| Crystal | Space group | Case | Method | Result | experiment |
|---|---|---|---|---|---|
| Au1 K1 Te1 | P63/mmc | - | PBEsol | G_Hill 16.81 GPa; polycrystalline Young's modulus (Hill) 42.92 GPa; C11 96.66 GPa; C12 50.04 GPa; C13 10.49 GPa; C33 27.31 GPa | - |
| ordered In0.5Ga0.5N | P-4m2 | - | PBEsol | G_Hill 73.31 GPa; polycrystalline Young's modulus (Hill) 190.7 GPa; C11 282.0 GPa; C12 61.91 GPa; C13 131.6 GPa | - |
| cubic BaSnO3 | Pm-3m | at 10 GPa | PBEsol | G_Hill 114.0 GPa; polycrystalline Young's modulus (Hill) 287.3 GPa; C11 368.4 GPa; C12 114.9 GPa; C44 106.2 GPa | BaSnO3 (Pm-3m) at ambient pressure: shear modulus 99.9 GPa (ceramic, 298 K, 95% dense); BaSnO3 (cubic, Pm-3m) at ambient pressure: Young's modulus 244 GPa (ceramic, 298 K, about 95% dense) |
| rock-salt PbTe | - | at 2 GPa | PET-OMAD-S (machine-learned potential) | G_Hill 21.26 GPa; polycrystalline Young's modulus (Hill) 56.19 GPa; C11 142.7 GPa; C12 7.33 GPa; C44 7.16 GPa; Hill-averaged Poisson ratio 0.321 | PbTe (Fm-3m) at ambient pressure: C11 108 GPa (303.2 K, measured by Houston et al.), C12 7.64 GPa (single crystal, 303.2 K); PbTe (cubic, Fm-3m) at ambient pressure: shear modulus 22 GPa (293 K, polycrystal average from single-crystal data), Young's modulus 56 GPa (293 K, polycrystal average from single-crystal data); PbTe (rock salt, Fm-3m) at ambient pressure: C44 13.22 GPa (300 K), Poisson's ratio 0.28 (ultrasonic sound velocity) |
| rutile GeO2 | P42/mnm | +1% biaxial strain in the (001) plane | PBEsol | G_Hill 128.9 GPa; polycrystalline Young's modulus (Hill) 320.8 GPa; C11 265.8 GPa; C12 143.1 GPa; C13 155.0 GPa | unstrained GeO2 (P42/mnm): C11 337.2 GPa (single crystal, ultrasonics), C12 188.2 GPa (single crystal, ultrasonics); unstrained GeO2 (rutile structure, P42/mnm): C13 187.4 GPa (298 K); unstrained GeO2 (tetragonal, P42/mnm): shear modulus 150 GPa (isotropic average), Young's modulus 378 GPa |
| w-AlN | - | - | PET-OMAD-S (machine-learned potential) | G_Hill 117.0 GPa; polycrystalline Young's modulus (Hill) 292.0 GPa; C11 369.8 GPa; C12 130.8 GPa; C13 93.86 GPa; C33 362.1 GPa | shear modulus 131 GPa (ceramic, average over several tests, plate impact tests), Young's modulus 350 GPa (hexagonal, ceramic), C11 402.5 GPa (wurtzite), C12 140 GPa (hexagonal, single crystal, extracted by fitting measured SAW data, surface acoustic wave velocities), C13 99 GPa, C33 389 GPa |
| scheelite-type PbMoO4 | - | - | PET-OMAD-S (machine-learned potential) | G_Hill 24.62 GPa; polycrystalline Young's modulus (Hill) 66.09 GPa; C11 107.0 GPa; C12 67.06 GPa; C13 50.10 GPa; C33 88.76 GPa | shear modulus 24.5 GPa (wulfenite, single crystal, 298 K, isotropic average), Young's modulus 66 GPa, C11 108 GPa (wulfenite, single crystal, 298 K), C12 68 GPa (wulfenite, 298 K), C13 53 GPa (ultrasound velocities), C33 91.7 GPa (single crystal) |
| L11 NiCu | R-3m | - | PET-OMAD-S (machine-learned potential) | G_Hill 75.84 GPa; polycrystalline Young's modulus (Hill) 200.8 GPa; C11 327.4 GPa; C12 136.8 GPa; C13 111.4 GPa; C33 334.0 GPa | Cu0.5Ni0.5 (alloy, Fm-3m): Young's modulus 200 GPa (film, homogeneous annealed foil, (111) texture, in-plane, microtensile test) |
| MoSiAs | P4/nmm | - | PET-MAD-S 1.6 (machine-learned potential) | G_Hill 104.4 GPa; polycrystalline Young's modulus (Hill) 257.5 GPa; C11 248.8 GPa; C12 156.8 GPa; C13 81.68 GPa; C33 309.5 GPa | - |
| face-centered cubic Pd | - | - | PBEsol | G_Hill 52.09 GPa; polycrystalline Young's modulus (Hill) 144.1 GPa; C11 244.7 GPa; C12 187.4 GPa; C44 77.72 GPa; Hill-averaged Poisson ratio 0.384 | shear modulus 43 GPa (polycrystal, coarse-grained, fully dense), Young's modulus 123 GPa (fcc), C11 234.1 GPa (fcc, 0 K), C12 176 GPa (cubic, single crystal), C44 71.73 GPa (cubic, single crystal, 300 K), Poisson's ratio 0.39 (296 K, annealed) |
| ordered Sc0.5In0.5N | R-3m | -1.2% biaxial strain in the (10-10) plane | PBEsol | G_Hill 117.7 GPa; polycrystalline Young's modulus (Hill) 297.4 GPa; strain-induced change in total energy 4.546 meV atom⁻¹; average in-plane normal stress (+ tensile, − compressive) -5.148 GPa; Hill-averaged Poisson ratio 0.263 | - |
| B2NP | P3m1 | +1.6% uniaxial strain along [1-100] | PBEsol | G_Hill 184.0 GPa; polycrystalline Young's modulus (Hill) 428.9 GPa; strain-induced change in total energy 2.840 meV atom⁻¹; axial stress under uniaxial loading (tensile positive) 6.408 GPa; Hill-averaged Poisson ratio 0.166; vL (polycrystal) 12.08 km s⁻¹ | - |
| As3 Ba2 Bi1 Mg4 | Cm | - | PET-OMAD-S (machine-learned potential) | G_Hill 28.00 GPa; polycrystalline Young's modulus (Hill) 68.62 GPa; frequency of the highest optical mode at Γ in the computed cell 277.8 cm⁻¹; enthalpy of mixing ΔH_mix from the P-3m1 end members BaMg2Bi2 and BaMg2As2 20.38 meV atom⁻¹; Hill-averaged Poisson ratio 0.226; vL (polycrystal) 4.079 km s⁻¹ | - |
| rock-salt NaF | Fm-3m | - | PBE | G_Hill 29.34 GPa; polycrystalline Young's modulus (Hill) 72.25 GPa; C11 90.75 GPa; C12 21.84 GPa; C44 26.35 GPa | shear modulus 31 GPa (rocksalt), Young's modulus 76 GPa, C11 97 GPa, C12 24.3 GPa (300 K), C44 28.2 GPa (NaCl type, single crystal, 298 K) |
| fcc Li | - | - | PET-OMAD-S (machine-learned potential) | G_Hill 6.43 GPa; polycrystalline Young's modulus (Hill) 16.64 GPa; C11 17.21 GPa; C12 11.55 GPa; C44 11.04 GPa; frequency of the highest optical mode at Γ in the computed cell 341.9 cm⁻¹ | Li (Im-3m): shear modulus 4 GPa (298 K, Hill average of elastic constants measured by nanoindentation); Li (phase not stated): Young's modulus 11.47 GPa (83 K) |
| fcc Au | - | at 6 GPa | PET-OMAD-S (machine-learned potential) | G_Hill 24.46 GPa; polycrystalline Young's modulus (Hill) 70.46 GPa; C11 215.5 GPa; C12 188.0 GPa; C44 35.95 GPa; Hill-averaged Poisson ratio 0.440 | Au (Fm-3m) at ambient pressure: shear modulus 28 GPa (hard), Young's modulus 82.7 GPa (298 K), Poisson's ratio 0.42; Au (fcc, Fm-3m) at ambient pressure: C11 186 GPa (single crystal, 298 K), C12 157 GPa (single crystal, 298 K), C44 42 GPa (298 K) |